First-principles data

Calculations on Al$_2$CdZnBr$_8$ [P1] with HSE06+D3(BJ) yield an average volume per atom of 29.6 Å³/atom.
Calculations on RbN3 [P4/mmm] with GGA-PBEsol (remark: without LO-TO splitting) yield a highest optical phonon frequency at Γ of 2159 cm-1. In experiments on RbN3 (I4/mcm), the highest zone-centre phonon is 2008 cm⁻¹ (infrared).
Calculations on B$_7$NP$_6$ [I$\bar{4}$m2] with r2SCAN meta-GGA yield a calculated E$_g$^dir of 0.741 eV.
With GGA-PBEsol, we obtain for ScRhPtSn [I-4m2] a wavenumber of the lowest-lying optical phonon at the Brillouin zone centre (negative if imaginary) of 98.98 cm-1, a phonon-limited in-plane resistivity ρ$_{ab}$ at 300 K of 53.78 μΩ·cm, a phonon contribution to the c-axis resistivity at 300 K of 18.93 μΩ·cm, a λ of 0.200 and a mean free path l$_e$ of conduction electrons at 300 K of 10.02 nm.
With GW (G₀W₀@HSE06), we obtain for Pb2Hg4Se3S3 [P1] (+3% biaxial strain in the (001) plane) a calculated E$_g$^dir of 2.365 eV.
With r²SCAN+rVV10, we obtain for YCd2PO6 [R-3] an orientationally averaged effective hole mass (harmonic average) of 3.230 m_0.
With r²SCAN+SOC, we obtain for Al$_2$Nb$_2$Zr [P4/mbm] a D(E) averaged from about 0.2 eV below to about 0.2 eV above E$_F$ of 0.611 states/eV per atom.
With r2SCAN meta-GGA, we obtain for AgLaCaSe$_3$ [P2$_1$/m] an average electron effective mass of 0.49 m_0.
With r2SCAN meta-GGA, we obtain for GdTeF [P4/nmm] (remark: without LO-TO splitting) a highest optical phonon frequency at Γ of 275 cm-1.
With PET-OMat-S (machine-learned potential), we obtain for AlN [Fm-3m] (at 15 GPa) an average volume per atom of 8.0 Å³/atom. Experimentally, AlN (P63mc) at ambient pressure has a volume of 10.43 Å³/atom (diffraction).
Calculations on GaCd$_2$AgTe$_4$ [I$\bar{4}$2m] (biaxially strained by +0.5% in the (001) plane) with GGA-PBEsol (remark: without LO-TO splitting) yield a highest optical phonon frequency at Γ of 194 cm-1.
Calculations on CdNaP [P4/nmm] with HSE06 hybrid DFT yield an enthalpy of formation of -0.35 eV atom⁻¹.
With HSE06 hybrid DFT, we obtain for AlGaB$_2$P$_4$ [Pm] ((100)-plane biaxial strain: -2.4%, cell clamped out of plane) (remark: without LO-TO splitting) a highest optical phonon frequency at Γ of 777 cm-1.
With SOGGA, we obtain for β-PbO$_2$ [P4$_2$/mnm] (uniaxial strain ε = -0.75% along [100]) a wavenumber of the lowest-lying optical phonon at the Brillouin zone centre (negative if imaginary) of -28.56 cm-1.
With optB86b-vdW, we obtain for AuYLaGe [Amm2] (same cell size and shape as LaYRhGe) a D(E) averaged from about 0.2 eV below to about 0.2 eV above E$_F$ of 0.638 states/eV per atom and a Fermi velocity averaged over the Fermi surface of 3.402 10⁵ m/s.
With GGA-PBEsol, we obtain for PdSi2 [I4/mcm] an average volume per atom of 14.7 Å³/atom.
With GGA-PBEsol, we obtain for Ca2Si [Fm-3m] (+1.5% uniaxial strain along [001]) an average volume per atom of 30.0 Å³/atom.
Calculations on SnMgTe$_2$ [R$\bar{3}$m] with rSCAN yield an enthalpy of formation of -0.58 eV atom⁻¹.
Calculations on Ni$_2$PtCoFe$_2$ [P4mm] (biaxially strained by -0.8% in the (110) plane) with r²SCAN+rVV10 yield a net spin moment of 1.59 Bohr magnetons per atom.
Calculations on MoGeAs [P4/nmm] with MACE-MPA-0 (machine-learned potential) yield a wavenumber of the lowest-lying optical phonon at the Brillouin zone centre (negative if imaginary) of 109.4 cm-1.
With PET-OMat-S (machine-learned potential), we obtain for LuInSe2 [R3m] a C44 of 15.41 GPa, a Poisson's ratio ν$_H$ in the Hill approximation of 0.285, an isotropic aggregate V$_P$ of 3.076 km s⁻¹, a transverse acoustic velocity v$_T$ in polycrystalline form of 1.687 km s⁻¹ and a Debye temperature from elastic wave velocities of 184.4 K.
Calculations on wurtzite BeO [P63mc] with r2SCAN meta-GGA (remark: without LO-TO splitting) yield a highest optical phonon frequency at Γ of 897 cm-1. As measured, BeO (P63mc) has a highest zone-centre phonon of 1097 cm⁻¹ (bromellite, Raman).
Calculations on ordered Mg$_{0.25}$Zn$_{0.75}$O [R$\bar{3}$m] (P = 8 GPa) with r2SCAN meta-GGA yield a direction-averaged lattice contribution to the thermal conductivity at 300 K of 10.26 W/(m K), a phonon thermal conductivity perpendicular to the c-axis at 300 K of 11.23 W/(m K), a phonon thermal conductivity along the c-axis at 300 K of 8.338 W/(m K) and a mean phonon thermal conductivity κ$_{ph}$ at 300 K, excluding phonon-isotope scattering of 10.50 W/(m K).
Calculations on W$_3$Ge$_2$Si$_4$ [C222] with SevenNet-l3i5 (machine-learned potential) yield an average volume per atom of 14.3 Å³/atom.